Q: What does r2SCAN give for WCo$_2$Ni (space group P4/mmm, tetragonal)?
A: The ⟨v$_F$⟩ is 2.478 10⁵ m/s, the shear modulus (VRH average) is 145.1 GPa, the modulus of elasticity (Hill average) is 373.5 GPa, the elastic stiffness c11 is 433.9 GPa, the elastic stiffness c12 is 207.6 GPa and the elastic stiffness c13 is 229.4 GPa.

Q: What does PBEsol give for CrPt$_5$ (space group P4/mmm, tetragonal)?
A: The lattice parameter along the a axis is 2.707 Å, the unit-cell edge length c is 11.77 Å, the mass per unit volume is 19.79 g/cc, the ⟨d$_{NN}$⟩ is 2.655 Å, the shortest Pt nearest-neighbour distance is 2.602 Å and the longest center-to-vertex distance in the Pt coordination polyhedron is 2.834 Å.

Q: What does PBEsol give for Rh$_4$Co$_6$NiRu (space group P$\bar{1}$, triclinic)?
A: The net magnetization is 0.9 Bohr magnetons per atom.

Q: What does HSE12s give for CoPd$_2$PtTe$_6$ (space group R$\bar{3}$, rhombohedral) (at 0.5 GPa) (remark: doubtful)?
A: The electronic density of states near the Fermi level (within about 0.2 eV) is 0.336 states/eV per atom.

Q: What does PBEsol+DMFT give for Co4Pd3Ni3 (space group P3m1) (+1% uniaxial strain along [11-20])?
A: The maximum dynamically screened moment of a d shell in the paramagnetic state is 1.480 μ_B, the largest instantaneous d-shell moment m$_{inst}$ is 1.843 μ_B and the mass enhancement m*/m is 3.072.

Q: What does PET-OMat-S (machine-learned potential) give for ordered Hf$_{1.5}$Ti$_{0.5}$Cu (space group Amm2, orthorhombic)?
A: The lowest zone-centre optic mode frequency (negative when imaginary) is 77.30 cm^-1.

Q: What does TASK give for V$_3$CuN (space group Pm$\bar{3}$m, cubic)?
A: The electronic density of states near the Fermi level (within about 0.2 eV) is 0.915 states/eV per atom.

Q: What does r2SCAN give for W$_5$Co (space group Cmmm, orthorhombic) (under uniaxial strain of -1.5% in the [100] direction)?
A: The computed bandgap energy is 0.0 eV.

Task: estimate the r2SCAN+D3(BJ) result for ordered Mg$_{0.5}$Cd$_{0.5}$Sn$_2$O$_3$ (space group Pm, monoclinic) (+1% biaxial strain parallel to (001)).
Answer: lattice parameter along the a axis 5.726 Å, cell length b 4.006 Å, unit-cell edge length c 9.144 Å, mass per unit volume 5.602 g/cc, ⟨d$_{NN}$⟩ 2.088 Å and shortest Mg nearest-neighbour distance 1.935 Å

Task: estimate the PBEsol result for Sc$_4$GaC$_2$Pb (space group P$\bar{6}$m2, hexagonal).
Answer: formation enthalpy -0.6 eV atom⁻¹

Q: What does PBEsol give for ordered HgSn$_{0.5}$Ge$_{0.5}$As$_{1.5}$P$_{0.5}$ (space group P1, triclinic)?
A: The volume is 26 Å³/atom.

Task: estimate the SevenNet-l3i5 (machine-learned potential) result for Ca$_6$SSe$_3$Te$_2$ (space group C2/m, monoclinic).
Answer: lowest zone-centre optic mode frequency (negative when imaginary) 51.97 cm^-1

Task: estimate the HSE06 result for ordered Sn$_{0.5}$Si$_{2.5}$C (space group Pmm2, orthorhombic) (shear strain of +1.8% between the [010] and [100] directions).
Answer: computed bandgap energy 0.0 eV

Task: estimate the PBEsol result for Cs₂ThI₆ (space group Fm-3m).
Answer: shear modulus (VRH average) 5.10 GPa, modulus of elasticity (Hill average) 13.12 GPa, elastic stiffness c11 15.36 GPa, elastic stiffness c12 7.71 GPa and elastic stiffness c44 6.18 GPa

Q: What does r2SCAN give for W3Mo2 (space group Fmmm) (+1.5% uniaxial strain along [001], other dimensions held)?
A: The electronic density of states near the Fermi level (within about 0.2 eV) is 0.480 states/eV per atom and the tension-positive uniaxial stress is 7.010 GPa.

Q: What does PBEsol give for InRuGa (space group Cmcm, orthorhombic)?
A: The electronic density of states near the Fermi level (within about 0.2 eV) is 0.383 states/eV per atom.

Q: What does PBEsol give for GeSi$_5$C$_6$ (space group P$\bar{4}$m2, tetragonal)?
A: The θ$_D$ from the mean sound velocity is 1038 K.

Task: estimate the HSE06+BSE result for CaH$_2$ (space group Fm$\bar{3}$m, cubic) (+0.5% biaxial strain parallel to (001)).
Answer: binding energy E$_{bind}$ of the lowest momentum-direct exciton 0.560 eV and refractive index n at 589 nm with electron-hole interaction 2.308

Task: estimate the HSE06 result for SiSb$_4$Te$_7$ (space group P$\bar{3}$m1, trigonal) (-1.2% biaxial strain parallel to (0001)).
Answer: computed smallest direct gap 0.514 eV

Task: estimate the CHGNet 0.3.0+D3(BJ) (machine-learned potential) result for Sc5CuSe6S2 (space group R3m) (-1% biaxial strain in the (0001) plane).
Answer: volume 22 Å³/atom

Task: estimate the r2SCAN result for GeSi5 (space group P2/c).
Answer: directional harmonic mean hole mass ⟨1/m$_h$*⟩⁻¹ 0.202 m_e

Task: estimate the HSE06 result for Ti2TaSn (space group P42/mmc) (+1% biaxial strain in the (001) plane).
Answer: computed bandgap energy 0.0 eV

Task: estimate the PBEsol result for Pd$_2$AlGe (space group P2$_1$/c, monoclinic).
Answer: lowest zone-centre optic mode frequency (negative when imaginary) 73.39 cm^-1

Task: estimate the r2SCAN result for D019 Fe$_3$Ga.
Answer: electronic density of states near the Fermi level (within about 0.2 eV) 0.487 states/eV per atom, spin polarization ratio near the Fermi energy -31.74 % and maximum local spin moment 2.504 μ_B
In the lab, Fe3Ga (Fm-3m) shows an ordered moment of 1.7 μB (for Fe).